Computed values

When Ag2ZnGeTe4 (space group I-42m) is calculated with PBEsol, the electronic DOS in a window of about ±0.4 eV centered on the Fermi energy is 0.219 states/eV per atom.
We ran HSE06 on the (010) surface of InAlN2 (space group Pna21) (slab thickness = 10.0 Å) and found that its calculated bandgap is 2.5 eV. When Al0.5In0.5N (alloy, wurtzite, P63mc) is measured, the optical gap is 2.56 eV (film, sputtered on sapphire, degenerate n-type 10^20-10^21 cm-3, Burstein-Moss shifted).
We ran r2SCAN on Te substituting for Sb in Sr2ZnSb2 (space group Ibam) (1 in 12) and found that its ΔE_sub is -0.6 eV.
When a neutral interstitial copper atom (Cu_i) in KAs4O6Br (space group P6/mmm) (36-site supercell) is calculated with r2SCAN, the greatest distance moved by any host atom is 0.406 Å.
When ScRuSi (space group P-62m) is calculated with OFR2, the electronic DOS in a window of about ±0.4 eV centered on the Fermi energy is 0.288 states/eV per atom.
We ran LDA on SnSSe (space group F-43m) and found that its calculated bandgap is 0.6 eV. In the lab, SnSSe (alloy, P-3m1) shows a band gap of 1.59 eV (nanostructure, diffuse reflectance).
We ran PBEsol on Ba9LaAu4Bi2 (space group C2/m) (middle one of the dopant pairs) (remark: doubtful) and found that its pair association energy (negative favors association) is 0.034 eV.
We ran HSE06 on the (10-11) surface of Sc6ReO12 (space group R-3) (slab thickness = 11.7 Å) and found that its ionization energy is 5.9 eV.